Simulation summary

As measured, KTaO3 (Pm-3m) has a band gap of 3.5 eV (n-type). Within HSE, potassium tantalate (KTaO3) in Amm2 is found to have a calculated bandgap of 3.55 eV. In experiments on CsCl (Pm-3m), the highest zone-centre phonon is 101 cm⁻¹ (film, far-infrared transmission). rock-salt cesium chloride in Fm-3m was studied in MACE-MPA-0 (machine-learned potential) (remark: without LO-TO splitting), where its highest Γ-point phonon frequency equals 101 cm⁻¹.